Simulation summary

Q: What does hybrid DFT (HSE06) give for RhPt<sub>3</sub> in #221 (under 2 GPa)?
A: The density of states within about 0.2 eV of the Fermi energy is 1.296 states/eV per atom.

Task: estimate the DD-r2SCANH result for Pb2Sn2Se2STe in Cm (+2% biaxial strain in the (001) plane).
Answer: calculated E<sub>g</sub> (direct) 0.642 eV

Q: What does hybrid DFT (HSE06) give for Mg<sub>6</sub>SeS<sub>5</sub> in #189?
A: The mean atomic volume is 18.1 A^3/atom.

Q: What does PET-OMat-S (machine-learned potential) give for AlGaP<sub>2</sub> in #25?
A: The ΔE<sub>f</sub> is -0.53 eV atom⁻¹.

Task: estimate the DFT (r2SCAN) result for Hg<sub>4</sub>SiGe<sub>3</sub>Te<sub>4</sub> in #156 (remark: without LO-TO splitting).
Answer: highest-frequency Γ mode without LO–TO splitting 225 cm^-1

Q: What does DFT-PBEsol give for Ti2O in P42/mnm?
A: The density of states within about 0.2 eV of the Fermi energy is 0.631 states/eV per atom, the isotropically averaged Drude plasma energy is 3.996 eV, the basal-plane Drude plasma energy ħω_p is 3.993 eV, the intraband plasma energy for polarisation parallel to the c axis is 4.002 eV, the ρ × λ (directional average) is 11.02 10⁻¹⁶ Ω m² and the product of resistivity and electron mean free path in the ab plane is 11.23 10⁻¹⁶ Ω m².

Task: estimate the DFT-PBEsol result for Al<sub>3</sub>N<sub>2</sub>P in #119.
Answer: G<sub>Hill</sub> 70.70 GPa, VRH-averaged elastic modulus E 182.6 GPa, c<sub>11</sub> 270.4 GPa, c<sub>12</sub> 63.17 GPa, c<sub>13</sub> 123.9 GPa and c<sub>33</sub> 163.4 GPa

Task: estimate the DFT (r2SCAN) result for WCu2Ag in P4/mmm.
Answer: product of resistivity and electron mean free path in the ab plane 8.343 10⁻¹⁶ Ω m² and ρλ figure of merit for c-axis transport 16.86 10⁻¹⁶ Ω m²

When HgSe (F-43m) is measured, the volume is 27.98 Å³/atom (diffraction).
Task: estimate the SCAN+rVV10 result for wurtzite HgSe in #186.
Answer: mean atomic volume 28.9 A^3/atom

Q: What does DFT-PBEsol give for GaAl<sub>2</sub>P<sub>3</sub> in #146?
A: The lowest q = 0 optical phonon frequency ν<sub>opt</sub> (minus sign if imaginary) is 88.93 cm^-1, the one-third of the trace of the high-frequency dielectric tensor is 9.076, the direction-averaged n(0) is 3.013 and the refractive index difference n<sub>e</sub> − n<sub>o</sub> is 0.061.

Task: estimate the r2SCAN+rVV10 result for Mo<sub>3</sub>W in #12.
Answer: calculated band gap 0.00 eV

Task: estimate the DFT (r2SCAN) result for HfAuAl in P-6m2.
Answer: mean atomic volume 17.9 A^3/atom